First-principles data

[r2SCAN] Ti4CSb2N (P-3m1): calculated band gap = 0.0 eV
[LDA] Sr4Au2AsP (P2/m): calculated band gap = 0.3 eV
[HISS] orthorhombic RuB2, +0.5% (100) biaxial strain: calculated band gap = 0.0 eV [lab value: unstrained RuB2 (orthorhombic layered, puckered boron honeycomb, Pmmn): band gap = 0 eV (metallic, no gap)]
[rev-vdW-DF2] BiSb3STe5 (Pm) (remark: doubtful: the gap is so narrow that the bands may be crossed or inverted): calculated band gap = 0.1 eV
[PBEsol+DMFT] SnCrO4 (Cmmm): calculated band gap = 0.0 eV
[HSE06+D3(BJ)] SnHf3S8 (P-3m1): calculated band gap = 0.6 eV
[HISS+SOC] Na2GeBr4 (Cmmm): calculated band gap = 3.9 eV
[HSE06+D3] BeS (P-3m1), -1% (0001) biaxial strain: calculated band gap = 4.6 eV [lab value: unstrained BeS (F-43m): band gap = 5.5 eV]